DFT results

Compound, Symmetry, Case, Method, Remark, Calculated Eg [eV], experimental value
MgMnTe2, P-4m2, -, HSE06, not the ground state, 2.4, -
CsCuO2, Cmcm, ε_biax = +1.5% in the (001) plane, PBE, -, 1.0, -
InAlN2, P3m1, uniaxial [0001] strain of +0.5%, GW (G0W0 from PBE), -, 1.7, "Al0.5In0.5N (alloy, wurtzite, P63mc): optical gap = 2.56 eV (film, sputtered on sapphire, degenerate n-type 10^20-10^21 cm-3, Burstein-Moss shifted)"
Al2PAs, Cm, -, PBE, -, 1.4, -
Pb3CGe2, Cm, -, SCAN, -, 0.0, -
K3MoBr6, Fm-3m, same cell size and shape as K3MoCl6, AM05, -, 0.9, -
WMoSe4, -, sheet, HSE03, -, 1.9, -
phoenicochroite (CrPb2O5), -, -, HSE06, -, 2.7, "CrPb2O5 (C2/m): band gap = 2.2 eV (film, spectral photoconductivity)"
BaGaGeH, P3m1, same cell size and shape as SrGaGeH, PBE, -, 0.4, -
WMoRu6, P-6m2, -2% biaxial strain in the (0001) plane, PBEsol, -, 0.0, -
perovskite KMgF3, Pm-3m, "[110] axis strained by +3%, remaining dimensions unchanged", GW (G0W0 from PBE), -, 11.1, -
Ge3SiO8, P2/m, "[001] axis strained by +1.6%, remaining dimensions unchanged", HSE06@PBE, -, 3.5, -
columbite TiO2, -, -, PBE0, -, 4.9, "TiO2 (Pbcn): optical gap = 3.18 eV (nanostructure, roughly, taken as an indirect gap, at an unstated temperature, by EELS and diffuse reflectance, on a nanocrystalline powder)"
HfZrTi2O8, Pmm2, uniaxial [001] strain of +3.6%, HSE06+D3(BJ)-ATM, -, 3.7, -
cubic SbK3, -, -, HSE06@PBE, -, 1.4, "band gap = 1.4 eV (cubic, p-type photocathode)"
In2Ga3As5, C2, -, vdW-DF, -, 0.0, "Ga0.6In0.4As (alloy, F-43m): band gap = 0.9 eV (polycrystal, direct, n-type, extrapolated to 0 K, optical absorption)"